Relaxed structures from a DFT study of interstitial F in ZnS (F-43m)

They can include metastable forms and reference structures, such as a clean host or a free molecule. Learned potentials proposed many of the starting structures, and made any amorphous part.

A periodic cell (FS27Zn27, charge -1), relaxed in r2SCAN with forces of up to 0.10 eV/Å left:
55
Lattice="-8.0852 0 8.0852 0 8.0852 8.0852 -8.0852 8.0852 0" pbc="T T T"
Zn -0.001 0.003 0.001
Zn -2.691 2.692 0.022
Zn -5.397 5.398 0.025
Zn -2.688 0.027 2.691
Zn -0.021 2.692 2.693
Zn -8.063 5.397 2.692
Zn -5.395 8.068 2.693
S -4.042 4.035 4.044
S -6.738 6.736 4.05
S -9.427 9.425 4.051
Zn -5.396 0.027 5.398
Zn -8.065 2.694 5.396
Zn -5.391 5.394 5.394
Zn -0.023 5.396 5.398
Zn -8.09 8.081 5.424
Zn -2.692 8.068 5.395
Zn -10.777 10.779 5.396
S -6.738 4.043 6.742
S -9.46 6.703 6.713
S -4.046 6.737 6.742
S -12.122 9.425 6.746
S -6.719 9.443 6.722
S -9.427 12.117 6.746
Zn -5.394 2.692 8.066
Zn -8.085 5.424 8.087
Zn -2.689 5.396 8.063
Zn -10.748 8.082 8.084
Zn -5.423 8.082 8.091
Zn -8.085 10.748 8.088
S -12.123 12.123 9.324
S -9.43 4.042 9.433
S -12.123 6.737 9.434
S -14.822 9.427 9.434
S -4.046 9.426 9.432
S -6.742 12.118 9.431
S -9.43 14.819 9.433
S -6.708 6.701 9.465
S -9.451 9.444 9.454
Zn -8.081 8.082 10.749
Zn -10.778 5.394 10.78
Zn -5.394 10.778 10.778
Zn -10.859 10.864 10.859
Zn -13.388 13.395 10.869
S -9.429 6.737 12.126
S -12.129 9.326 12.13
S -6.743 9.425 12.126
S -14.932 12.123 12.136
F -12.127 12.135 12.131
S -9.323 12.124 12.126
S -12.126 14.937 12.129
Zn -13.4 10.862 13.402
Zn -10.871 13.392 13.389
S -9.432 9.428 14.824
S -14.824 14.82 14.828
S -12.133 12.124 14.938

A periodic cell (FS27Zn27, charge +1), relaxed in r2SCAN with forces of up to 0.34 eV/Å left:
55
Lattice="-8.0852 0 8.0852 0 8.0852 8.0852 -8.0852 8.0852 0" pbc="T T T"
Zn -5.392 5.394 0.018
Zn -2.647 0.209 2.645
Zn -5.399 2.711 2.721
Zn -2.709 5.379 2.708
Zn -5.418 8.065 2.72
S -4.06 4.035 4.061
S -6.755 6.695 4.058
S -9.417 9.464 4.085
Zn -2.723 2.711 5.4
Zn -10.586 5.229 5.421
Zn -5.416 5.365 5.417
Zn -0.019 5.394 5.394
Zn -8.069 8.081 5.391
Zn -2.716 8.062 5.415
Zn -5.79 0.293 5.791
S -9.422 6.719 6.721
S -6.727 9.424 6.733
S -9.423 12.094 6.737
S -6.76 3.998 6.762
S -4.054 6.698 6.757
S -12.118 9.399 6.763
Zn -10.81 2.744 8.077
Zn -8.096 5.38 8.095
Zn -10.789 8.027 8.102
Zn -5.391 8.077 8.072
Zn -13.521 10.72 8.091
Zn -8.086 10.749 8.087
Zn -10.806 13.411 8.053
Zn -0.152 8.084 8.237
S -9.439 4.035 9.448
S -6.721 6.715 9.427
S -9.413 9.361 9.416
S -4.082 9.466 9.413
S -12.096 11.984 9.372
S -6.734 12.094 9.424
S -12.148 6.721 9.458
S -14.871 9.408 9.477
S -9.553 14.727 9.555
Zn -5.412 5.231 10.586
Zn -8.074 2.74 10.815
Zn -8.098 8.029 10.789
Zn -10.77 10.676 10.772
Zn -8.053 13.411 10.805
S -11.778 14.526 11.787
S -9.451 6.717 12.145
S -12.137 9.393 12.142
S -6.76 9.403 12.121
S -9.371 11.987 12.1
S -14.785 12.167 12.136
F -13.006 14.809 13.006
Zn -8.092 10.72 13.522
Zn -13.471 10.773 13.465
S -12.138 12.159 14.787
S -9.476 9.408 14.873
S -14.993 14.804 14.996

A periodic cell (FS27Zn27, atomic moments summing to 0.8 μB), relaxed in r2SCAN:
55
Lattice="-8.0852 0 8.0852 0 8.0852 8.0852 -8.0852 8.0852 0" pbc="T T T"
Zn -0.14 0.089 0.141
Zn -2.617 0.183 2.62
Zn -5.401 2.684 2.725
Zn -2.705 5.389 2.707
Zn -5.406 8.073 2.709
S -6.752 6.706 4.045
S -4.057 4.03 4.058
S -9.402 9.467 4.071
Zn -2.726 2.684 5.401
Zn -5.409 5.378 5.408
Zn -8.081 8.074 5.393
Zn -2.711 8.074 5.409
Zn -8.086 13.485 5.436
Zn -5.702 0.1 5.702
S -6.743 4.001 6.748
S -9.432 6.705 6.719
S -12.135 9.366 6.735
S -6.73 9.423 6.73
S -9.441 12.075 6.74
S -4.045 6.704 6.755
Zn -10.819 2.756 8.072
Zn -8.082 5.385 8.085
Zn -10.787 8.032 8.089
Zn -5.393 8.076 8.078
Zn -13.492 10.718 8.071
Zn -8.092 10.747 8.092
Zn -10.789 13.425 8.083
Zn -5.432 13.484 8.085
S -9.439 4.048 9.44
S -12.151 6.712 9.446
S -6.712 6.707 9.434
S -9.425 9.366 9.429
S -4.067 9.465 9.406
S -12.121 12.008 9.374
S -6.738 12.077 9.443
S -14.848 9.445 9.487
S -9.463 14.774 9.465
Zn -13.443 13.407 10.717
Zn -8.072 2.759 10.82
Zn -8.087 8.031 10.788
Zn -10.771 10.728 10.771
Zn -8.084 13.426 10.788
S -11.653 14.536 11.657
S -12.138 9.41 12.14
S -6.734 9.368 12.136
S -9.37 12.007 12.121
S -14.809 12.158 12.148
S -9.443 6.715 12.156
F -13.243 14.525 13.233
Zn -10.712 13.405 13.443
Zn -8.068 10.719 13.493
Zn -13.471 10.795 13.474
S -9.482 9.445 14.849
S -12.141 12.16 14.811
S -15.072 14.817 15.076

A periodic cell (FS27Zn27, charge -1), relaxed in r2SCAN with forces of up to 0.25 eV/Å left:
55
Lattice="-8.0852 0 8.0852 0 8.0852 8.0852 -8.0852 8.0852 0" pbc="T T T"
Zn -0.043 2.688 2.68
Zn -5.465 8.091 2.686
S -4.087 4.039 4.022
S -6.784 6.725 4.034
S -9.487 9.444 4.026
Zn -8.131 8.098 5.34
Zn -2.782 2.68 5.388
Zn -5.451 5.361 5.382
Zn -0.043 5.397 5.39
Zn -2.75 8.097 5.39
Zn -5.439 10.789 5.371
S -9.479 6.733 6.584
S -6.815 4.057 6.748
S -4.095 6.731 6.712
S -6.792 9.436 6.714
S -9.489 12.124 6.704
S -12.149 9.385 6.764
Zn -5.437 2.699 8.035
Zn -2.747 5.391 8.059
Zn -5.412 8.11 8.052
Zn -0.048 8.095 8.066
Zn -8.129 10.82 8.058
Zn -2.75 10.775 8.066
Zn -5.464 13.471 8.069
Zn -8.231 5.494 8.151
Zn -10.735 7.987 8.167
S -9.493 3.946 9.432
S -12.296 6.724 9.431
S -6.667 6.746 9.399
F -9.47 6.781 9.373
S -14.868 9.435 9.411
S -4.091 9.438 9.422
S -9.486 9.571 9.414
S -12.188 12.134 9.409
S -6.787 12.123 9.427
S -9.485 14.818 9.415
Zn -8.239 8.002 10.649
Zn -10.799 5.434 10.726
Zn -5.425 5.403 10.762
Zn -2.745 8.096 10.766
Zn -10.842 10.825 10.769
Zn -5.453 10.775 10.789
Zn -8.137 13.479 10.769
S -12.178 9.435 12.111
S -6.823 9.403 12.082
S -14.869 12.131 12.11
S -9.48 12.125 12.115
S -12.185 14.833 12.108
S -9.499 6.722 12.205
Zn -10.84 13.479 13.425
Zn -5.444 8.131 13.456
Zn -8.105 10.787 13.454
S -9.479 9.437 14.806
S -12.176 12.128 14.801
S -14.866 14.826 14.807

A periodic cell (FS27Zn27, charge +1), relaxed in r2SCAN with forces of up to 0.29 eV/Å left:
55
Lattice="-8.0852 0 8.0852 0 8.0852 8.0852 -8.0852 8.0852 0" pbc="T T T"
Zn -5.36 5.3 0.158
Zn -2.54 0.048 2.55
Zn -5.327 2.702 2.67
Zn -8.04 5.392 2.727
S -4.009 4.039 4.037
S -6.705 6.748 4.043
S -9.376 9.449 4.004
Zn -4.966 0.356 5.003
Zn -8.045 2.764 5.377
Zn -0.208 5.241 5.358
Zn -10.735 5.445 5.379
Zn -5.348 5.413 5.381
Zn -8.05 8.109 5.381
Zn -10.768 10.749 5.356
S -6.708 4.08 6.729
S -4.007 6.747 6.734
S -9.396 6.761 6.732
S -6.707 9.439 6.734
S -12.096 9.432 6.769
S -9.493 12.014 6.782
Zn -10.786 2.797 8.047
Zn -8.131 0.262 8.121
Zn -5.365 2.769 8.071
Zn -8.055 5.43 8.086
Zn -2.706 5.381 8.07
Zn -10.731 8.076 8.098
Zn -5.351 8.108 8.074
Zn -8.079 10.716 8.107
S -9.301 14.788 9.321
S -9.414 4.082 9.421
S -12.128 6.759 9.436
S -6.698 6.764 9.426
S -14.768 9.501 9.443
S -3.979 9.456 9.387
S -9.424 9.408 9.481
S -12.111 12.149 9.456
S -6.756 12.052 9.483
Zn -8.048 2.772 10.775
Zn -10.77 5.414 10.774
Zn -5.378 5.437 10.783
Zn -13.457 8.116 10.797
Zn -8.04 8.074 10.788
Zn -10.767 10.797 10.791
S -11.95 14.859 11.97
S -9.427 6.752 12.143
S -12.125 9.465 12.14
S -6.717 9.478 12.1
S -9.416 12.149 12.123
S -14.818 12.191 12.161
Zn -10.782 8.115 13.471
Zn -13.474 10.819 13.481
F -14.094 14.867 13.815
S -9.448 9.52 14.777
S -12.15 12.222 14.799
S -15.175 14.575 15.153

A periodic cell (FS27Zn27, charge +1), relaxed in r2SCAN with forces of up to 0.13 eV/Å left:
55
Lattice="-8.0852 0 8.0852 0 8.0852 8.0852 -8.0852 8.0852 0" pbc="T T T"
Zn -8.081 8.083 0.01
Zn -10.78 8.091 2.739
Zn -5.343 8.04 2.755
Zn -8.157 10.752 2.886
S -4.027 4.086 3.88
S -6.751 6.722 4.042
S -9.53 9.426 4.194
Zn -5.297 5.44 5.26
Zn -2.802 2.843 5.39
Zn -13.462 8.127 5.424
Zn -8.064 8.085 5.418
Zn -5.367 10.774 5.427
Zn -8.078 13.5 5.434
S -6.457 3.8 6.542
F -11.547 8.528 6.53
S -4.946 2.284 6.562
S -9.228 6.527 6.729
S -4.017 6.709 6.719
S -6.717 9.411 6.756
S -9.462 12.126 6.758
Zn -10.587 7.856 8.088
Zn -5.346 8.076 8.063
Zn -8.085 10.773 8.063
Zn -10.761 13.506 8.105
Zn -8.076 5.387 8.303
Zn -13.45 10.765 8.731
S -12.117 6.747 9.399
S -9.46 9.4 9.367
S -4.002 9.403 9.415
S -6.744 12.121 9.391
S -9.386 3.957 9.464
S -6.647 6.694 9.452
S -9.427 14.84 9.462
S -14.918 9.365 9.623
S -12.042 12.222 9.613
Zn -10.729 5.426 10.711
Zn -8.099 8.052 10.71
Zn -5.395 10.764 10.695
Zn -10.72 10.73 10.829
Zn -8.07 13.464 10.752
Zn -13.46 13.52 10.935
S -6.723 9.359 12.004
S -9.401 6.719 12.109
S -9.376 12.097 12.122
S -12.103 9.413 12.157
S -14.822 12.119 12.197
S -12.089 14.834 12.213
Zn -8.067 10.67 13.349
Zn -10.735 8.069 13.477
Zn -10.742 13.429 13.48
S -9.381 9.421 14.808
S -12.095 12.112 14.839
S -14.79 14.855 14.845
Zn -10.754 10.753 16.147
Zn -13.461 13.468 16.156

A periodic cell (FS64Zn64, charge -1), relaxed in r2SCAN:
129
Lattice="-10.7802 0 10.7802 0 10.7802 10.7802 -10.7802 10.7802 0" pbc="T T T"
Zn -5.383 5.384 0.034
Zn -8.093 8.095 0.035
Zn -5.391 2.695 2.693
Zn -10.782 8.086 2.694
S -4.044 4.043 4.045
S -6.738 6.737 4.042
S -9.431 9.431 4.045
S -12.127 12.127 4.038
Zn -5.382 0.038 5.383
Zn -5.391 5.393 5.391
Zn -0.033 5.384 5.384
Zn -13.442 8.095 5.383
Zn -8.084 8.086 5.392
Zn -10.781 10.784 5.392
Zn -8.093 13.447 5.384
Zn -13.473 13.476 5.391
S -6.738 4.041 6.738
S -9.434 6.738 6.738
S -4.041 6.737 6.738
S -12.118 9.446 6.743
S -6.738 9.434 6.739
S -14.807 12.137 6.744
S -9.445 12.119 6.743
S -12.136 14.808 6.744
Zn -8.093 0.038 8.095
Zn -10.782 2.696 8.085
Zn -13.442 5.385 8.093
Zn -8.085 5.393 8.084
Zn -10.784 8.087 8.087
Zn -5.391 8.086 8.085
Zn -0.034 8.094 8.094
Zn -13.494 10.762 8.106
Zn -8.086 10.786 8.087
Zn -5.383 13.447 8.093
Zn -16.17 13.473 8.087
Zn -10.763 13.494 8.106
Zn -13.472 16.171 8.086
S -9.431 4.043 9.432
S -12.119 6.742 9.448
S -6.738 6.737 9.434
S -14.858 9.397 9.398
S -9.43 9.429 9.431
S -4.044 9.43 9.432
S -17.513 12.137 9.449
S -12.128 12.126 9.433
S -6.742 12.119 9.446
S -14.825 14.824 9.431
S -9.401 14.854 9.402
S -12.137 17.513 9.447
Zn -10.781 5.393 10.782
Zn -13.494 8.108 10.762
Zn -8.086 8.087 10.785
Zn -16.15 10.763 10.763
Zn -10.781 10.781 10.781
Zn -5.391 10.783 10.781
Zn -18.865 13.476 10.784
Zn -13.475 13.476 10.781
Zn -8.105 13.493 10.764
Zn -16.17 16.171 10.784
Zn -10.764 16.153 10.764
Zn -13.474 18.866 10.783
S -12.128 4.038 12.128
S -14.809 6.742 12.138
S -9.446 6.742 12.12
S -17.513 9.447 12.138
S -12.127 9.431 12.129
S -6.742 9.446 12.119
S -20.218 12.127 12.129
S -14.823 12.126 12.128
S -9.432 12.126 12.129
S -4.038 12.127 12.128
S -17.513 14.809 12.12
S -12.128 14.823 12.129
S -6.743 14.808 12.137
S -14.809 17.513 12.119
S -9.447 17.513 12.138
S -12.127 20.218 12.128
Zn -8.093 5.384 13.444
Zn -5.382 8.095 13.443
Zn -13.474 5.393 13.475
Zn -16.17 8.087 13.471
Zn -10.761 8.107 13.494
Zn -18.865 10.784 13.476
Zn -13.475 10.781 13.476
Zn -8.105 10.762 13.494
Zn -21.557 13.481 13.48
Zn -16.15 13.494 13.493
Zn -10.781 13.476 13.475
Zn -13.493 16.152 13.493
Zn -8.086 16.171 13.471
Zn -13.48 21.557 13.48
S -17.516 17.517 14.699
S -12.136 6.742 14.81
S -14.825 9.429 14.826
S -17.513 12.119 14.811
S -12.127 12.126 14.825
S -6.742 12.137 14.809
S -20.212 14.824 14.824
S -9.43 14.824 14.825
S -12.118 17.513 14.81
S -14.824 20.212 14.825
S -9.397 9.397 14.86
S -14.855 14.855 14.856
Zn -13.471 8.087 16.17
Zn -16.17 10.786 16.17
Zn -10.763 10.763 16.151
Zn -13.493 13.494 16.151
Zn -8.086 13.472 16.17
Zn -10.784 16.171 16.17
Zn -16.26 16.263 16.26
Zn -18.772 18.775 16.265
S -12.137 9.446 17.515
S -14.81 12.119 17.514
S -9.447 12.137 17.514
S -17.518 14.702 17.519
S -12.119 14.809 17.514
S -20.338 17.517 17.521
F -17.517 17.526 17.519
S -14.697 17.517 17.517
S -17.518 20.343 17.519
Zn -18.777 16.262 18.778
Zn -16.266 18.774 18.771
Zn -13.475 10.783 18.865
S -12.128 12.127 20.218
S -14.823 14.824 20.213
S -20.211 20.211 20.213
S -17.52 17.517 20.34
Zn -13.48 13.481 21.556
Zn -21.556 21.557 21.556

A periodic cell (FS64Zn64, charge +1), relaxed in r2SCAN:
129
Lattice="-10.7802 0 10.7802 0 10.7802 10.7802 -10.7802 10.7802 0" pbc="T T T"
Zn -2.73 2.694 0.036
Zn -0.121 0.03 0.121
Zn -5.401 2.733 2.688
Zn -0.036 2.693 2.73
Zn -8.089 5.399 2.696
Zn -10.773 8.079 2.699
Zn -5.391 8.086 2.703
Zn -8.099 10.778 2.71
S -4.05 4.055 4.05
S -6.744 6.742 4.044
S -9.441 9.426 4.05
S -12.16 12.114 4.072
Zn -5.31 0.161 5.309
Zn -8.088 2.738 5.402
Zn -2.689 2.733 5.401
Zn -10.775 5.388 5.392
Zn -5.393 5.41 5.392
Zn -13.429 8.047 5.393
Zn -8.088 8.086 5.397
Zn -2.703 8.087 5.391
Zn -10.782 10.777 5.398
Zn -5.395 10.774 5.394
Zn -8.091 13.463 5.393
S -6.746 4.062 6.745
S -9.439 6.733 6.742
S -4.044 6.742 6.744
S -12.133 9.421 6.74
S -6.741 9.428 6.741
S -9.437 12.119 6.743
S -12.117 14.838 6.749
S -14.818 12.157 6.765
Zn -5.403 2.738 8.088
Zn -13.434 5.322 8.117
Zn -8.101 5.396 8.1
Zn -2.697 5.399 8.088
Zn -15.963 7.906 8.124
Zn -10.782 8.079 8.092
Zn -5.397 8.086 8.088
Zn -13.462 10.779 8.083
Zn -8.088 10.775 8.087
Zn -2.71 10.778 8.098
Zn -10.775 13.477 8.086
Zn -5.394 13.463 8.09
Zn -8.491 0.364 8.49
S -9.446 4.034 9.446
S -12.132 6.728 9.438
S -6.742 6.733 9.439
S -14.824 9.428 9.418
S -9.434 9.424 9.435
S -4.05 9.426 9.441
S -12.124 12.124 9.428
S -6.742 12.119 9.437
S -14.818 14.822 9.435
S -9.426 14.831 9.426
S -12.12 17.52 9.429
S -17.512 12.16 9.475
Zn -16.182 5.406 10.775
Zn -10.795 5.385 10.795
Zn -5.393 5.388 10.774
Zn -18.865 8.105 10.79
Zn -13.471 8.085 10.787
Zn -8.092 8.079 10.781
Zn -2.699 8.079 10.772
Zn -16.181 10.755 10.794
Zn -10.776 10.779 10.775
Zn -5.398 10.777 10.781
Zn -18.891 13.496 10.83
Zn -13.472 13.47 10.777
Zn -8.087 13.477 10.774
Zn -10.778 16.171 10.778
S -12.144 4.037 12.144
S -14.831 6.745 12.125
S -9.438 6.728 12.133
S -17.526 9.433 12.139
S -12.124 9.431 12.124
S -6.74 9.421 12.133
S -14.817 12.104 12.111
S -9.428 12.124 12.124
S -17.501 14.798 12.123
S -12.118 14.81 12.118
S -6.749 14.838 12.117
S -14.807 17.496 12.115
S -9.429 17.52 12.12
S -20.24 12.132 12.162
S -4.071 12.114 12.16
S -12.197 20.191 12.197
Zn -8.117 5.321 13.433
Zn -5.393 8.047 13.428
Zn -13.48 5.405 13.48
Zn -10.787 8.085 13.47
Zn -13.475 10.773 13.474
Zn -8.084 10.779 13.461
Zn -16.166 13.437 13.469
Zn -10.777 13.47 13.472
Zn -13.466 16.148 13.466
Zn -13.526 21.554 13.526
S -17.475 17.397 14.736
S -12.125 6.745 14.831
S -14.824 9.432 14.824
S -9.417 9.428 14.824
S -17.522 12.117 14.827
S -12.111 12.104 14.817
S -6.764 12.157 14.817
S -20.229 14.813 14.84
S -14.8 14.774 14.8
S -9.436 14.822 14.818
S -12.115 17.496 14.807
S -14.873 20.15 14.873
Zn -8.123 7.905 15.961
Zn -10.776 5.407 16.182
Zn -10.794 10.755 16.18
Zn -13.469 13.437 16.165
Zn -16.152 16.087 16.152
S -17.17 19.885 17.17
S -12.138 9.433 17.527
S -14.827 12.117 17.522
S -9.475 12.162 17.511
S -17.52 14.807 17.52
S -12.123 14.799 17.502
S -14.736 17.399 17.476
S -20.184 17.552 17.518
F -18.339 20.305 18.333
Zn -10.791 8.105 18.864
Zn -10.831 13.497 18.891
Zn -18.858 16.167 18.857
S -12.162 12.132 20.24
S -14.84 14.813 20.229
S -17.518 17.552 20.185
S -20.347 20.228 20.347

A periodic cell (FS64Zn64, atomic moments summing to 0.7 μB), relaxed in r2SCAN with forces of up to 0.10 eV/Å left:
129
Lattice="-10.7802 0 10.7802 0 10.7802 10.7802 -10.7802 10.7802 0" pbc="T T T"
Zn -2.731 2.728 0.009
Zn -0.158 0.078 0.159
Zn -2.705 0.034 2.705
Zn -5.396 2.739 2.675
Zn -0.008 2.728 2.731
Zn -5.395 8.085 2.695
Zn -8.095 10.779 2.697
S -4.043 4.057 4.045
S -6.741 6.734 4.045
S -9.434 9.425 4.048
S -12.131 12.139 4.06
Zn -5.268 0.158 5.269
Zn -8.082 2.691 5.41
Zn -2.674 2.739 5.396
Zn -5.395 5.396 5.395
Zn -8.087 8.081 5.396
Zn -2.695 8.085 5.396
Zn -10.781 10.778 5.393
Zn -5.39 10.775 5.391
Zn -8.082 13.472 5.394
S -6.742 4.041 6.743
S -9.435 6.724 6.739
S -4.045 6.734 6.742
S -12.129 9.421 6.734
S -6.739 9.428 6.741
S -9.433 12.122 6.74
S -14.792 12.165 6.746
S -12.111 14.84 6.748
Zn -5.411 2.691 8.084
Zn -13.428 5.333 8.094
Zn -8.092 5.385 8.092
Zn -10.78 8.079 8.084
Zn -5.395 8.081 8.088
Zn -13.472 10.771 8.08
Zn -8.087 10.778 8.087
Zn -2.696 10.779 8.095
Zn -10.777 13.474 8.089
Zn -5.393 13.473 8.083
Zn -13.484 16.164 8.092
Zn -8.398 0.135 8.396
S -9.435 4.027 9.437
S -12.122 6.727 9.434
S -6.738 6.724 9.435
S -14.825 9.417 9.413
S -9.431 9.422 9.432
S -4.046 9.426 9.434
S -17.528 12.11 9.443
S -12.125 12.115 9.428
S -6.738 12.122 9.434
S -14.831 14.798 9.428
S -9.427 14.824 9.428
S -12.135 17.501 9.431
Zn -10.78 5.387 10.781
Zn -13.475 8.082 10.775
Zn -8.084 8.079 10.78
Zn -16.178 10.745 10.776
Zn -10.777 10.775 10.778
Zn -5.392 10.777 10.781
Zn -18.879 13.461 10.788
Zn -13.476 13.461 10.775
Zn -8.088 13.474 10.777
Zn -16.171 16.152 10.776
Zn -10.78 16.166 10.78
Zn -13.483 18.849 10.775
S -12.134 4.049 12.135
S -14.828 6.741 12.125
S -9.433 6.727 12.123
S -17.531 9.425 12.131
S -12.122 9.422 12.123
S -6.733 9.421 12.13
S -14.82 12.095 12.11
S -9.426 12.115 12.126
S -4.059 12.139 12.132
S -17.507 14.779 12.106
S -12.118 14.795 12.119
S -6.747 14.84 12.111
S -14.815 17.484 12.12
S -9.43 17.501 12.136
S -20.236 12.153 12.169
S -12.194 20.181 12.194
Zn -8.094 5.333 13.428
Zn -13.475 5.408 13.477
Zn -10.774 8.082 13.476
Zn -13.471 10.768 13.472
Zn -8.08 10.77 13.472
Zn -16.162 13.442 13.463
Zn -10.775 13.461 13.476
Zn -13.467 16.141 13.468
Zn -8.091 16.164 13.484
Zn -16.166 18.833 13.46
Zn -10.775 18.85 13.482
S -17.5 17.415 14.745
S -12.123 6.742 14.83
S -14.822 9.425 14.823
S -9.412 9.416 14.827
S -17.52 12.116 14.825
S -12.109 12.095 14.82
S -6.744 12.165 14.793
S -20.213 14.833 14.845
S -14.806 14.775 14.807
S -9.427 14.799 14.831
S -12.119 17.484 14.816
S -14.787 20.188 14.787
Zn -18.833 18.792 16.094
Zn -10.776 10.745 16.179
Zn -13.463 13.442 16.163
Zn -16.15 16.132 16.151
Zn -21.541 16.201 16.196
Zn -10.775 16.152 16.171
Zn -13.459 18.834 16.165
S -17.026 19.914 17.028
S -12.129 9.425 17.532
S -14.824 12.116 17.521
S -9.443 12.113 17.527
S -17.519 14.82 17.52
S -12.105 14.779 17.508
S -14.743 17.416 17.5
S -20.197 17.551 17.525
F -18.603 19.967 18.587
Zn -16.092 18.792 18.833
Zn -10.787 13.462 18.879
Zn -18.863 16.186 18.863
Zn -21.544 18.893 18.9
S -12.168 12.153 20.236
S -14.844 14.833 20.213
S -17.524 17.552 20.197
S -20.454 20.234 20.456
Zn -16.195 16.202 21.54
Zn -18.899 18.893 21.545

A periodic cell (FS64Zn64, charge +1), relaxed in r2SCAN with forces of up to 0.15 eV/Å left:
129
Lattice="-10.7802 0 10.7802 0 10.7802 10.7802 -10.7802 10.7802 0" pbc="T T T"
Zn -2.635 0.051 2.659
Zn -0.05 2.628 2.652
Zn -2.696 5.383 2.685
Zn -5.389 8.08 2.69
Zn -8.086 10.766 2.684
S -4.04 4.036 4.034
S -6.737 6.732 4.036
S -9.437 9.427 4.035
S -12.13 12.115 4.058
Zn -5.394 0.043 5.373
Zn -8.089 2.711 5.384
Zn -2.705 2.693 5.385
Zn -0.057 5.345 5.39
Zn -10.777 5.391 5.385
Zn -5.39 5.389 5.382
Zn -8.085 8.082 5.382
Zn -2.697 8.079 5.382
Zn -10.794 10.748 5.391
Zn -5.387 10.768 5.384
Zn -8.115 13.383 5.396
S -6.735 4.042 6.731
S -9.436 6.738 6.731
S -4.04 6.733 6.731
S -12.147 9.41 6.738
S -6.741 9.431 6.731
S -14.823 12.126 6.738
S -9.467 12.082 6.758
S -12.149 14.797 6.755
Zn -8.078 0.034 8.083
Zn -5.39 2.7 8.081
Zn -13.468 5.387 8.084
Zn -8.091 5.387 8.069
Zn -2.71 5.386 8.084
Zn -16.171 8.082 8.097
Zn -10.783 8.079 8.082
Zn -5.386 8.089 8.064
Zn -13.482 10.775 8.084
Zn -8.098 10.753 8.088
Zn -5.364 13.408 8.121
Zn -10.801 13.451 8.097
Zn -8.09 16.125 8.137
S -9.43 4.043 9.427
S -12.132 6.733 9.429
S -6.736 6.738 9.41
S -14.826 9.427 9.433
S -9.442 9.414 9.443
S -4.025 9.45 9.391
S -17.51 12.136 9.437
S -12.145 12.111 9.442
S -6.764 12.115 9.427
S -14.831 14.822 9.44
S -9.459 14.798 9.445
S -12.075 17.5 9.371
Zn -2.599 8.124 10.662
Zn -5.374 10.824 10.714
Zn -8.082 2.7 10.773
Zn -10.786 5.387 10.765
Zn -5.399 5.411 10.761
Zn -13.476 8.083 10.78
Zn -8.076 8.064 10.754
Zn -16.17 10.781 10.781
Zn -10.788 10.775 10.78
Zn -13.482 13.473 10.781
Zn -8.088 13.475 10.782
Zn -10.787 16.168 10.786
Zn -5.386 16.165 10.776
Zn -8.084 18.861 10.776
S -14.709 17.544 12.001
S -12.128 4.032 12.114
S -14.821 6.729 12.121
S -9.429 6.728 12.138
S -17.517 9.423 12.119
S -12.128 9.425 12.131
S -6.751 9.486 12.071
S -20.204 12.116 12.108
S -14.832 12.131 12.134
S -9.444 12.128 12.121
S -4.035 12.131 12.103
S -17.523 14.847 12.148
S -12.145 14.825 12.129
S -6.738 14.819 12.118
S -9.435 17.514 12.118
S -12.104 20.226 12.097
Zn -4.98 8.492 13.063
Zn -8.291 5.204 13.437
Zn -10.794 8.076 13.476
Zn -13.478 10.778 13.472
Zn -8.086 10.823 13.474
Zn -16.178 13.468 13.479
Zn -10.785 13.485 13.466
Zn -5.382 13.483 13.457
Zn -13.474 16.191 13.47
Zn -8.085 16.171 13.469
Zn -10.776 18.869 13.46
F -16.714 17.689 14.065
S -12.127 6.722 14.82
S -14.819 9.425 14.817
S -9.436 9.449 14.8
S -17.519 12.111 14.815
S -12.138 12.14 14.808
S -6.735 12.143 14.811
S -14.847 14.846 14.822
S -9.437 14.824 14.813
S -12.122 17.517 14.808
S -14.765 20.271 14.826
S -20.31 14.7 14.861
S -17.856 17.169 15.186
Zn -10.79 10.81 16.15
Zn -13.477 13.486 16.157
Zn -13.457 18.844 16.15
Zn -8.186 8.208 16.276
Zn -16.122 15.971 16.394
S -12.104 9.422 17.487
S -14.813 12.121 17.497
S -9.432 12.134 17.505
S -12.13 14.826 17.506
S -20.204 17.45 17.5
S -14.834 17.513 17.512
S -17.495 20.233 17.518
S -17.573 14.694 17.603
Zn -10.75 8.086 18.828
Zn -13.441 10.786 18.82
Zn -10.78 13.482 18.856
S -12.118 12.124 20.191
S -14.823 14.813 20.199
S -17.519 17.504 20.204
S -20.19 20.203 20.181
Zn -10.752 10.782 21.517
Zn -13.465 13.477 21.534
